monoclinic ordered Sc0.5Ga0.5N (No. 8), [010] axis strained by +2%, remaining dimensions unchanged by PET-OMAD-S (machine-learned potential) => lowest optical-branch frequency at the BZ center (negative for an imaginary mode) 131.8 cm^-1
chalcostibite CuSbS2 (Pnma), +1.2% uniaxial strain along [100] by HSE06 => computed band gap 1.67 eV [lab value: CuSbS2 (Pnma): optical gap 1.4 eV (taken as an indirect edge, at an unstated temperature, by diffuse reflectance, on a powder)]
IrB (Cmcm) by optB88-vdW => density of states within about 0.2 eV of the Fermi energy 0.121 states/eV per atom, energy relative to the P4/nmm phase -38.51 meV atom⁻¹
monoclinic ordered Sn0.5Ge0.25Si0.25 (No. 5), under uniaxial strain of +1.2% in the [100] direction by r2SCAN => strain-induced change in total energy 1.231 meV atom⁻¹, uniaxial tensile stress (negative in compression) 1.175 GPa
Ga5Al2As4Sb3 (R3m) by HISS => volume 25.0 Å³ per atom
L21 MnCo2Al, ε_biax = +1.6% in the (001) plane by LDA => computed band gap 0.00 eV
hexagonal Cu1 Hf1 P1 (No. 187) by MS-B86bl => formation energy per atom -0.74 eV per atom
tetragonal F1 Na1 Ra1 S1 (No. 129) by MS-PBEl => electron effective mass 0.32 mₑ